Computed values

Ba₂SrIn₂AsP₃ (space group Cm) by MS1 → calculated energy gap 0.63 eV
KGdPo₂ (space group P6₃/mmc) by r2SCAN meta-GGA → calculated energy gap 1.18 eV
germanium ditelluride (space group P2₁/c) by HSEsol+SOC → calculated energy gap 0.32 eV; vs experiment: GeTe2 (phase not stated): optical gap = 0.7 eV (film, crystallised by annealing at 200 C, 100 nm thick, Tauc plot)
Mg₆SO₃Se₂ (space group P1), +1% equibiaxial strain in (100) by v2-sregTM → calculated energy gap 1.87 eV
Sc₂AlN₃ (space group C2/m) by GW (G0W0 from PBE) → calculated energy gap 1.31 eV
Ba₅In (space group P4/mmm), +1.2% equibiaxial strain in (100) by HSE06 hybrid DFT → calculated energy gap 0.00 eV
Ba₂ReH₇ (space group Cm), +1.6% biaxial strain parallel to (001), zero out-of-plane strain by HSE06 hybrid DFT → calculated energy gap 2.46 eV
Ba2TeO (space group P4/mmm) by HSE06 hybrid DFT → calculated energy gap 2.01 eV; vs experiment: Ba2TeO (P4/nmm): optical gap = 2.93 eV (for light polarised perpendicular to c, at an unstated temperature, by optical absorption, on a thin flake of a single crystal)
MgCuP (space group P6₃mc) by SCAN0 → calculated energy gap 1.83 eV
SrCd₂InSn (space group Fmm2) by DFT (PBEsol) → calculated energy gap 0.00 eV
KCoO₂ (space group P4/nmm), +1% equibiaxial strain in (001) by PBEsol+DMFT (remark: not the ground state) → calculated energy gap 2.40 eV
Sc6SiGeC2 (space group Fm-3m), +1.6% biaxial strain in the (001) plane by WC → calculated energy gap 0.00 eV